DFT results

r2SCAN gives SrCu2 in P6/mmm a mean atomic volume of 22.0 Å³ per atom.
HSE06 predicts that BaMoO4 in Pnma (spin polarisation off) has a mean atomic volume of 17.5 Å³ per atom. In the lab, BaMoO4 (I41/a) shows a volume of 16.67 Å³/atom (298 K, diffraction).
PBE gives Cs2ZnSn4 in Pmmn a mean atomic volume of 40.2 Å³ per atom.
PBE gives Ir11V3 in Cmmm a mean atomic volume of 14.2 Å³ per atom.
r2SCAN gives PdSSi in Pca21 a mean atomic volume of 16.4 Å³ per atom.
r2SCAN gives AuF5Ti in C2 a mean atomic volume of 15.3 Å³ per atom.
PBEsol gives AsHNbTh in P4/nmm a mean atomic volume of 17.1 Å³ per atom.
r2SCANh gives F6GeLiNa in R3 a mean atomic volume of 12.3 Å³ per atom.
r2SCAN gives Au5Sn in R32 a mean atomic volume of 18.4 Å³ per atom. Experimentally, Au5Sn (R32) has a volume of 17.88 Å³/atom (diffraction).
r2SCAN predicts that O7Se2Sr2 in P21 has a mean atomic volume of 15.3 Å³ per atom.
PBE predicts that Ga2GeTe in I-42d has a mean atomic volume of 27.7 Å³ per atom.
PBE gives BGeO4Rb in P31c a mean atomic volume of 13.5 Å³ per atom.
r2SCAN+rVV10 gives cotunnite-type BaCl2 a mean atomic volume of 28.9 Å³ per atom. Measurements on it find a volume of 29.24 Å³/atom (diffraction).
r2SCAN gives NaGaTeO5 in P-1 a mean atomic volume of 12.9 Å³ per atom.
r2SCAN gives HO2Rh in R3m a mean atomic volume of 9.3 Å³ per atom.
r2SCAN+U gives C2CrKO6 in R-3 a mean atomic volume of 12.0 Å³ per atom.
PBE gives ErLiSn in P63mc a mean atomic volume of 22.7 Å³ per atom.
r2SCAN predicts that LiBS2O8 in P-4 has a mean atomic volume of 11.7 Å³ per atom.
r2SCAN predicts that BePtSc in P63/mmc has a mean atomic volume of 15.5 Å³ per atom.
r2SCAN gives Ta4Co3Sn4 in P-43m (no spin) a mean atomic volume of 18.3 Å³ per atom.
r2SCAN gives BaH6Pt3 in P6/mmm a mean atomic volume of 13.6 Å³ per atom.
r2SCAN+U gives AlCrO6ScTi in P1 a mean atomic volume of 10.2 Å³ per atom.
r2SCAN predicts that La2LiSb4 in P-4m2 has a mean atomic volume of 28.6 Å³ per atom.
r2SCAN gives B3NiV in Cmcm a mean atomic volume of 7.8 Å³ per atom.
r2SCAN gives defect chalcopyrite Ga2S4Zn in I-4 a mean atomic volume of 21.0 Å³ per atom.
PBE gives IrKS6Sn2 in P63/mcm (spin polarisation off) a mean atomic volume of 28.4 Å³ per atom.
optB88-vdW predicts that LaN in Pnma has a mean atomic volume of 18.6 Å³ per atom. Measurements on LaN (Fm-3m) find a volume of 18.30 Å³/atom (diffraction).
rev-vdW-DF2 predicts that TlBiSBr2 in P21/m has a mean atomic volume of 32.1 Å³ per atom.
PBE gives B4O12Sc3Zr in R32 a mean atomic volume of 10.6 Å³ per atom.
r2SCAN predicts that BMgNiRh2 in P4/mbm has a mean atomic volume of 12.1 Å³ per atom.
r2SCAN predicts that Al2Re2Ta3V in C2 has a mean atomic volume of 15.6 Å³ per atom.
r2SCAN predicts that YbHBr in P4/nmm has a mean atomic volume of 19.7 Å³ per atom.